{"formula": "Sr3Hg2", "sg": "P4/mbm", "xc": "PET-OMAD-S (machine-learned potential)", "volume per atom [Å^3/atom]": 34.8}
{"formula": "Tm2Mn3Ni9P7", "sg": "P-6", "xc": "PBE", "lattice constant a [Å]": 9.142, "unit-cell parameter c [Å]": 3.563}
{"formula": "GeBi2SeTe3", "case": "sheet", "xc": "PBEsol", "remark": "doubtful", "electron affinity χ [eV]": 5.08}
{"formula": "NaPb5", "sg": "P-42_1m", "case": "on the lattice of NaSn5", "xc": "r2SCAN", "calculated electronic band gap [eV]": 0.00}
{"formula": "Hf3TiC2N2", "sg": "P4mm", "xc": "PBE", "density of states within about 0.2 eV of the Fermi energy [states/eV per atom]": 0.246}
{"formula": "C49 ZrSi2", "case": "-0.5% biaxial strain in the (001) plane", "xc": "revPBE", "density of states within about 0.2 eV of the Fermi energy [states/eV per atom]": 0.212}
{"formula": "CdZnF4", "sg": "Cmmm", "case": "-3% uniaxial strain along [100]", "xc": "HSE06@PBE", "calculated electronic band gap [eV]": 5.28}
{"formula": "ZrS", "sg": "P6_3/mmc", "xc": "LAK", "enthalpy of formation [eV/atom]": -1.65}
{"formula": "CuCo", "sg": "P3m1", "case": "on the lattice of RhCo", "xc": "r2SCAN", "density of states within about 0.2 eV of the Fermi energy [states/eV per atom]": 0.567, "⟨vF⟩ [10⁵ m/s]": 4.775, "spin polarisation near the Fermi level [%]": -47.25, "maximum site-projected spin moment [μ_B]": 1.948}
{"formula": "HfZrCl8", "sg": "P2", "case": "+2.25% shear strain between [100] and [010]", "xc": "GLLB-SC", "calculated minimum direct band gap [eV]": 6.056}
{"formula": "HfSnO4", "sg": "Cmmm", "xc": "PBEsol", "harmonic average of the effective mass of holes over crystal directions [m_e]": 1.652}
{"formula": "HfZrS4", "sg": "P-4m2", "xc": "MACE-MPA-0 (machine-learned potential)", "lowest q = 0 optical phonon frequency ν_opt (minus sign if imaginary) [cm^-1]": 40.28}
{"formula": "MoCrB8", "sg": "C2/m", "xc": "PET-OMat-S (machine-learned potential)", "enthalpy of formation [eV/atom]": -0.18}
{"formula": "YScSi2O7", "sg": "C2", "xc": "r2SCAN", "remark": "doubtful", "harmonic average of the effective mass of holes over crystal directions [m_e]": 2.322}
{"formula": "ZnO", "sg": "F-43m", "case": "-1.5% biaxial strain in the (110) plane", "xc": "LDA", "volume per atom [Å^3/atom]": 11.2, "lab value": "unstrained ZnO (P63mc): volume 11.80 Å³/atom (diffraction)"}
{"formula": "zinc-blende GaAs", "sg": "F-43m", "case": "+0.75% biaxial strain in the (001) plane", "xc": "rSCAN", "calculated electronic band gap [eV]": 0.79, "lab value": "unstrained GaAs (sphalerite, F-43m): band gap 1.43 eV (at Γ)"}